r²SCAN+rVV10 run on Mn₂TiS₆ [P3̄m1, no. 164] (remark: the magnetic order is undecided) finished: maximum local magnetic moment = 3.02 μB, μ_0M_s = 0.42 T, min(E_non-FM) − EFM = 0.0 meV per magnetic atom
DFT (r2SCAN) run on MnIr₄ [I4/m, no. 87] finished: maximum local magnetic moment = 3.54 μB, μ_0M_s = 0.00 T, magnitude of the spin polarization at the Fermi level = 0.00 %, min(E_non-FM) − EFM = -109 meV per magnetic atom
DFT (r2SCAN) run on 6H hexagonal perovskite Ba₃Cr₂MoO₉ finished: maximum local magnetic moment = 2.22 μB, μ_0M_s = 0.00 T, min(E_non-FM) − EFM = -99 meV per magnetic atom
DFT (r2SCAN) run on Mn3RuAl4 [Pmma] finished: maximum local magnetic moment = 3.21 μB, μ_0M_s = 0.00 T, magnitude of the spin polarization at the Fermi level = 0.00 %, min(E_non-FM) − EFM = -23 meV per magnetic atom
DFT (r2SCAN) run on VNi6Ge [P4/mmm] (remark: the magnetic order is undecided) finished: maximum local magnetic moment = 0.16 μB, μ_0M_s = 0.03 T, magnitude of the spin polarization at the Fermi level = 26 %, min(E_non-FM) − EFM = 1 meV per magnetic atom
r²SCAN+rVV10 run on Ba3CuAg [P21/m] finished: maximum local magnetic moment = 0.05 μB, μ_0M_s = 0.02 T, magnitude of the spin polarization at the Fermi level = 3 %
r²SCAN+rVV10 run on Ti₃TaIn₂ [P4/mmm, no. 123] (remark: the magnetic order is undecided) finished: maximum local magnetic moment = 0.50 μB, μ_0M_s = 0.00 T, magnitude of the spin polarization at the Fermi level = 0.00 %, min(E_non-FM) − EFM = -3 meV per magnetic atom
DFT (r2SCAN) run on Fe3Pd4 [C2/m] finished: maximum local magnetic moment = 3.29 μB, μ_0M_s = 1.26 T, magnitude of the spin polarization at the Fermi level = 55 %, min(E_non-FM) − EFM = 20 meV per magnetic atom
DFT (r2SCAN) run on γ2-Mn5Al8 [R3m] (remark: the magnetic order is undecided) finished: maximum local magnetic moment = 3.31 μB, μ_0M_s = 0.23 T, magnitude of the spin polarization at the Fermi level = 19 %
DFT (r2SCAN) run on Ta2VC3 [P-3m1] finished: maximum local magnetic moment = 0.69 μB, μ_0M_s = 0.00 T, magnitude of the spin polarization at the Fermi level = 0.00 %, min(E_non-FM) − EFM = -26 meV per magnetic atom
DFT (r2SCAN) run on TiTa₂₄W₇ [Fmmm, no. 69] (remark: the magnetic order is undecided) finished: maximum local magnetic moment = 0.36 μB, μ_0M_s = 0.00 T, magnitude of the spin polarization at the Fermi level = 0.00 %, min(E_non-FM) − EFM = -2 meV per magnetic atom
HSEsol run on Ba₄Sn₁₁RuO₁₆ [P1, no. 1] finished: maximum local magnetic moment = 1.17 μB, μ_0M_s = 0.00 T
DFT (r2SCAN) run on FeCuSn [P4/nmm, no. 129] finished: maximum local magnetic moment = 2.85 μB, μ_0M_s = 0.00 T, magnitude of the spin polarization at the Fermi level = 0.00 %, min(E_non-FM) − EFM = -4 meV per magnetic atom
DFT (r2SCAN) run on UHfZr₂C₄ [R3m, no. 160] finished: maximum local magnetic moment = 1.00 μB, μ_0M_s = 0.00 T, magnitude of the spin polarization at the Fermi level = 0.00 %, min(E_non-FM) − EFM = -6 meV per magnetic atom
r²SCAN+U run on spinel CoCr2O4 [Fd-3m] finished: maximum local magnetic moment = 2.48 μB, μ_0M_s = 0.48 T, min(E_non-FM) − EFM = -50 meV per magnetic atom [expt.: saturation moment per atom 0.0257 μB (spinel, 4 K)]
PBE0 run on CoAl₂₄B₇N₃₂ [P1, no. 1] (remark: the magnetic order is undecided) finished: maximum local magnetic moment = 2.77 μB, μ_0M_s = 0.08 T
DFT (r2SCAN) run on Cr₃Rh₅ [Amm2, no. 38] finished: maximum local magnetic moment = 2.80 μB, μ_0M_s = 0.19 T, magnitude of the spin polarization at the Fermi level = 10 %, min(E_non-FM) − EFM = -261 meV per magnetic atom
DFT (r2SCAN) run on tetragonal CeNbO₄ (remark: the magnetic order is undecided) finished: maximum local magnetic moment = 0.94 μB, μ_0M_s = 0.14 T, min(E_non-FM) − EFM = 0.0 meV per magnetic atom
r²SCAN+U run on FeIn₇V₈O₂₈ [C2, no. 5] finished: maximum local magnetic moment = 3.99 μB, μ_0M_s = 0.26 T
DFT (r2SCAN) run on FePt₁₅Se₁₆ [Fmm2, no. 42] (remark: the magnetic order is undecided) finished: maximum local magnetic moment = 3.38 μB, μ_0M_s = 0.07 T
DFT (r2SCAN) run on Sc₂Rh [I4/mmm, no. 139] finished: maximum local magnetic moment = 0.25 μB, μ_0M_s = 0.22 T, magnitude of the spin polarization at the Fermi level = 59 %, min(E_non-FM) − EFM = 18 meV per magnetic atom
HSEsol run on Ca₇MnSn₄Se₁₆ [C2/m, no. 12] (remark: the magnetic order is undecided) finished: maximum local magnetic moment = 4.54 μB, μ_0M_s = 0.08 T, min(E_non-FM) − EFM = -1 meV per magnetic atom
B3LYP run on CaLu₇Bi₈O₃₂ [P1, no. 1] (remark: the magnetic order is undecided) finished: maximum local magnetic moment = 0.49 μB, μ_0M_s = 0.02 T
DFT (r2SCAN) run on LuMn2Ge2 [I4/mmm] finished: maximum local magnetic moment = 3.37 μB, μ_0M_s = 0.00 T, magnitude of the spin polarization at the Fermi level = 0.00 %, min(E_non-FM) − EFM = -35 meV per magnetic atom [expt.: ordered moment 2.32 μB (polycrystal, for Mn, 2 K, neutron powder diffraction)]